First-principles data

Formula	Space group	System	Method	Remark	Calculated electronic band gap [eV]	experiment
Al4P3As	No. 160	+1.5% shear strain between [0001] and [11-20]	HSEsol	-	1.91	-
MgZn2O3	P-3m1	at 12 GPa	PBE+D4	-	2.22	MgZn2O3 (alloy, P63mc): band gap = 3.99 eV (film, optical transmission)
CdZnS2	No. 187	-	DFT-HSE06	-	0.80	-
In2AlAs3	No. 156	on the lattice of In2AlP3	DFT-HSE06	-	1.49	-
half-Heusler HfNiSi	-	-	GW (G0W0@PBE)	-	1.34	-
La2Y2Lu2O9	No. 156	-2.4% uniaxial strain along [0001]	HSEsol	-	5.08	-
GeSi2N4	No. 6	-2.25% biaxial strain in the (010) plane, other dimensions held	AM05	-	3.63	-
ScInN2	No. 164	-	GW (G0W0@PBEsol)	-	1.63	-
Li2AuGa	F-43m	-	DFT-PBEsol	-	0.00	-
MnAuAl4	I422	-	DFT (LDA)	-	0.00	-
CuSn2SbCl8	No. 99	-	DFT (LDA)	-	0.43	-
Cu2ZnHfSe4	No. 82	-1% uniaxial strain along [001]	WC	-	1.01	-
SrTiO3	R3m	+2.25% biaxial strain in the (11-20) plane, other dimensions held	GW (G0W0@PBE)	doubtful: the cells may differ in a second way, such as a distortion that only some of them made, so their differences needn't come from the stated change	4.00	unstrained SrTiO3 (Pm-3m): band gap = 3.2 eV (powder, photoelectrochemical photocurrent spectrum)
Fe4Co	No. 166	-	rSCAN	doubtful	0.00	-
V4AlTe8	No. 216	on the lattice of Nb4AlTe8	optB88-vdW	-	0.00	-
Ag5PS4Cl2	No. 38	-	DFT (LDA)	-	1.54	optical gap = 2.71 eV (at room temperature, by diffuse reflectance)